Computed values

Calculations on monoclinic ordered Hf0.5Zr0.5O2 (space group P2_1, #4) (-2.4% biaxial strain parallel to (001)) with CHGNet 0.3.0+D3(BJ) (machine-learned potential) yield an energy relative to the unstrained cell of 12.02 meV/atom and a mean in-plane stress, positive in tension of -6.823 GPa. With r²SCAN+rVV10, we obtain for hexagonal P3Ta2V (space group P-6, #174) a density of states within about 0.2 eV of the Fermi level of 0.478 states/eV per atom. With MACE-MPA-0 (machine-learned potential), we obtain for tetragonal NbO4S2Sr2Zr (space group I4/m, #87) a formation energy of -2.55 eV/atom. With HSE06@PBE, we obtain for monoclinic ordered Mg0.25Zn0.5Cd0.25O (space group Pm, #6) a calculated band gap of 2.40 eV. Calculations on tetragonal ordered Nb0.5Ta0.5C (space group P4/mmm, #123) with PBEsol (remark: without LO-TO splitting) yield a highest zone-center phonon frequency of 618 cm-1. With PBE, we obtain for tetragonal rutile vanadium(IV) oxide a density of states within about 0.2 eV of the Fermi level of 0.511 states/eV per atom, a spin polarisation near the Fermi level of 96.82 % and a largest spin moment on one atom of 1.046 μB. Calculations on tetragonal ordered GaP0.5Sb0.5 (space group P-4m2, #115) with optB88-vdW yield a bulk modulus of 53 GPa. Calculations on orthorhombic O8Ti3V (space group Cmmm, #65) ((001) plane strained biaxially by +2.4%, remaining dimensions unchanged) with TPSS yield a largest spin moment on one atom of 0.867 μB. With revTPSS, we obtain for cubic perovskite lead(II) titanate (remark: doubtful) a mean electron effective mass of 0.66 m_e. Calculations on monoclinic ordered Ta1.5Nb0.5O5 (space group Pm, #6) (+1.6% biaxial strain parallel to (001)) with LDA (remark: doubtful) yield a hole mass (harmonic mean over directions) of 2.154 m_e. Calculations on trigonal HfO6SnZr (space group P3m1, #156) (at 10 GPa) with PBEsol yield a hole mass (harmonic mean over directions) of 0.966 m_e. Calculations on monoclinic OsSbSe (space group P2_1/c, #14) with LDA (remark: doubtful) yield a hole mass (harmonic mean over directions) of 0.775 m_e. With LDA (VWN), we obtain for Cu3Au-type MnPt3 a density of states within about 0.2 eV of the Fermi level of 0.856 states/eV per atom, a mean Fermi velocity of 3.741 10⁵ m/s, a spin polarisation near the Fermi level of 27.65 % and a largest spin moment on one atom of 3.637 μB. Experiment gives MnPt3 (Pm-3m) an ordered moment of 3.64 μB (Cu3Au type, for Mn, ordered state). With HSE06, we obtain for cubic ordered Si0.375Ge0.625 (space group P-43m, #215) a calculated smallest direct gap of 1.110 eV. Calculations on B2 CoFe (+1% biaxial strain parallel to (001)) with PBE yield a volume of 11.6 Å³/atom. Experiment gives unstrained CoFe (Pm-3m) a volume of 11.66 Å³/atom (diffraction). Calculations on trigonal Al3As2Sb (space group P3m1, #156) with PET-OMat-S (machine-learned potential) yield a bulk modulus of 59 GPa.